We ran DFT-HSE06 on NaLi5S6 (Amm2) and found that its computed energy gap is 1.1 eV. When Al8N2As4SbP (Fmm2) is calculated with DFT-HSE06, the computed energy gap is 1.1 eV. We ran HSE06@PBE on yttrium orthoaluminate (R-3c) and found that its computed energy gap is 7.1 eV. When an ultrathin sheet of BiSbSeTe2 (R3m) (1 layer) is calculated with DFT (LDA), the computed energy gap is 0.8 eV. When an ultrathin sheet of gamma-gallium(II) selenide (2 layers) is calculated with r²SCAN+D4, the computed energy gap is 2.0 eV. Experimentally, GaSe (R3m) has a band gap of 2.3 eV (film, doped, 3 layers, 77 K, Scanning tunnelling spectroscopy). When ordered CsSn0.5Ge0.5Cl3 (P4/mmm) is calculated with DFT-HSE06, the computed energy gap is 0.7 eV. When Hf3P2S3 (P-62m) is calculated with DFT-PBE, the computed energy gap is 0.0 eV. We ran DFT-PBEsol on TaVF (Cm) and found that its computed energy gap is 0.0 eV. We ran PBE0@PBE on a sheet of 2H-WS2 (P63/mmc) (4 layers) and found that its computed energy gap is 2.3 eV. In experiments on WS2 (P63/mmc), the band gap is 2.63 eV (monolayer, 300 K, localized electric force microscopy). When ordered Ba0.5Sr0.5Hf0.5Zr0.5O3 (Pmmm) is calculated with PBE0@PBE, the computed energy gap is 6.0 eV. We ran HSE06@PBE on the (11-20) surface of Ga2AlP3 (P3m1) (3.8 Å film) and found that its computed energy gap is 2.7 eV. When the (10-10) surface of wurtzite GaAs (P63mc) (3.5 Å film) is calculated with DFT-PBEsol, the computed energy gap is 1.7 eV. In experiments on bulk GaAs (zincblende, F-43m), the band gap is 1.4 eV. We ran DFT-HSE06 on the (010) face of ScGaAlN3 (Imm2) (6.6 Å film) and found that its computed energy gap is 3.0 eV. When the (11-20) surface of ZrTi2NbN4 (R3m) (7.7 Å film) is calculated with DFT-PBE, the computed energy gap is 0.0 eV. We ran DFT-r2SCAN on a (110) film of NbO (about 8 Å thick, with W for the outermost Nb) and found that its computed energy gap is 0.0 eV. When NiAs-type SnCu (P6_3/mmc) is calculated with DFT-PBE, the computed energy gap is 0.0 eV. We ran HSE06@PBE on InGaCdO4 (Cm) and found that its computed energy gap is 2.2 eV. We ran DFT-HSE06 on hexagonal tungsten disilicide and found that its computed energy gap is 0.5 eV. As measured, WSi2 (hexagonal, P6222) has a band gap of 0.4 eV (film, resistivity vs temperature). When zinc-blende GaP (F-43m) is calculated with mBJ, the computed energy gap is 2.4 eV. In the lab, it shows a band gap of 2.24 eV (300 K). When ordered MgZnSn0.5Si0.5O4 (Imm2) is calculated with PBE0@PBE, the computed energy gap is 4.3 eV. When SnS2 (Fd-3m) is calculated with HSE06@PBE, the computed energy gap is 1.9 eV. Experiment gives SnS2 (P-3m1) a band gap of 2.31 eV. When SrMg2Bi2 (P-3m1) is calculated with DFT-HSE06, the computed energy gap is 1.1 eV. We ran DFT (LDA) on MgAl2O4 spinel (Fd-3m) and found that its computed energy gap is 5.3 eV. We ran DFT (LDA) on rubidium (Im-3m) and found that its computed energy gap is 0.0 eV. Experiment gives Rb (Im-3m) a band gap of 0 eV (a metal, no gap).